Calculated properties

A15 V3Ge (space group Pm-3n), +2.4% uniaxial strain along [110] by r2SCAN → volume 13.4 Å³/atom; vs expt.: unstrained V3Ge (Pm-3n): volume = 13.55 Å³/atom (diffraction)
ZnTe (space group F-43m), +0.75% biaxial strain in the (111) plane by LDA → energy relative to the unstrained cell 1.049 meV/atom, mean in-plane stress, positive in tension 0.854 GPa
PbRuTeO6 (space group P312), at 10 GPa by CAM-B3LYP → net magnetic moment 0.22 μB/atom
ordered SrS0.25Se0.75 (space group P4/mmm) by r2SCAN → volume 30.1 Å³/atom
Ga2AlN2P (space group Imm2), ε_biax = +1.5% in the (100) plane, all other strains zero by B1WC → theoretical smallest direct gap 0.998 eV
VAu4 (space group I4/mmm), +3% equibiaxial strain in (001) by PBEsol (remark: without LO-TO splitting) → highest zone-center phonon frequency 241 cm-1
Mg2NiCu (space group Fm-3m) by MS2 → volume 14.3 Å³/atom
ZrAl2 (space group P6/mmm) by rSCAN → density of states within about 0.2 eV of the Fermi level 0.355 states/eV per atom, mean Fermi velocity 6.856 10⁵ m/s
InGa6P7 (space group Imm2), +1.6% equibiaxial strain in (001) by r2SCAN → volume 21.3 Å³/atom
ordered Ge0.9Si0.1 (space group I-4) by GAM → formation energy 0.01 eV/atom
VAu (space group P4/mmm) by r2SCAN → volume 15.2 Å³/atom
Ba2LaBiO6 (space group Fm-3m) by MACE-MPA-0+D3(BJ) (machine-learned potential) → volume 17.4 Å³/atom
RbCd2BO3Cl2 (space group R32) by HSE06 → theoretical band gap 4.12 eV
ordered Ni3Te1.5Se0.5 (space group R3) by r2SCAN → density 7.999 g/cm³, mean distance to the nearest neighbour 2.423 Å, lattice constant a 6.257 Å, lattice constant c 14.95 Å, mean distance from the Ni site to its 8 nearest neighbours 2.568 Å
antiperovskite Ca3SnO (space group Pm-3m), -0.75% biaxial strain in the (111) plane by PBEsol (remark: without LO-TO splitting) → highest zone-center phonon frequency 304 cm-1
AgCoP (space group F-43m) by HSE06 → density of states within about 0.2 eV of the Fermi level 0.389 states/eV per atom, spin polarisation near the Fermi level -10.85 %, largest spin moment on one atom 2.022 μB
Pb2SnSSe2 (space group I4mm) by B3LYP → theoretical smallest direct gap 1.007 eV
HfPtNi2 (space group P4/mmm), in the HfPtPd2 lattice by r2SCAN → mean distance to the nearest neighbour 2.807 Å, mean distance from the Ni site to its 12 nearest neighbours 2.821 Å
tetragonal AgGaS2, uniaxial [110] strain of +1.2% by MACE-MPA-0 (machine-learned potential) → energy relative to the unstrained cell 0.543 meV/atom, uniaxial stress, positive in tension 0.651 GPa
MgZrRuRh (space group F-43m) by HSE06 (remark: without LO-TO splitting) → highest zone-center phonon frequency 306 cm-1
Li5Ni (space group P-62m), on the lattice of Li5Pd by PBEsol → theoretical band gap 0.00 eV
PdNiTe4 (space group P2/m) by r²SCAN+D3(BJ) → formation energy -0.29 eV/atom
ZnRh2O4 spinel by PBEsol → volume 10.9 Å³/atom; vs expt.: volume = 11.12 Å³/atom (diffraction)
Li2CdSnBr6 (space group R3), -0.75% equibiaxial strain in (10-10) by PBEsol → energy relative to the unstrained cell 0.355 meV/atom, mean in-plane stress, positive in tension -0.285 GPa